DFT results

According to DFT (PBEsol), GeO₇SiY₂ [Cm] has a static k value of 10.1.
At the rSCAN level, Al₄GeO₈ [C2/m] (remark: doubtful: it includes the strain energy of another functional's geometry) shows an E_f of -3.04 eV per atom.
According to PET-MAD-S 1.6 (machine-learned potential), BaAlSiH [P3m1] (remark: without LO-TO splitting) has an ω_max(Γ) of 1294 cm-1.
According to DFT-LDA, LiSi2N3 [Cmc21] (+1.12% shear strain between [100] and [001]) (remark: without LO-TO splitting) has an ω_max(Γ) of 1071 cm-1.
According to r2SCAN meta-GGA, C54 TiSi2 [Fddd] (-1.5% biaxial strain in the (010) plane) has an average volume per atom of 13.6 Å³ per atom. In the lab, unstrained TiSi2 (Fddd) shows a volume of 14.14 Å³/atom (diffraction).
At the GFN1-xTB (tight binding) level, ordered Cd₀.₅Mg₀.₅Ga₂O₄ [F4̄3m] ((001) in-plane biaxial strain of -1%) shows an elastic strain energy of 0.611 meV per atom and a half-trace of the in-plane stress tensor (compression negative) of -0.824 GPa.
At the r2SCAN meta-GGA level, Ge₂Ni₂Sr [I4/mmm] shows a near-Fermi-level density of states (DOS, window half-width ≈ 0.2 eV) of 0.596 states/eV per atom.
At the RPBE level, AgGaTe₂ [R3̄m] (remark: doubtful: it includes the strain energy of another functional's geometry) shows an E_f of -0.06 eV per atom. In the lab, AgGaTe2 (I-42d) shows a formation enthalpy of -119.6 kJ/mol (298 K, EMF).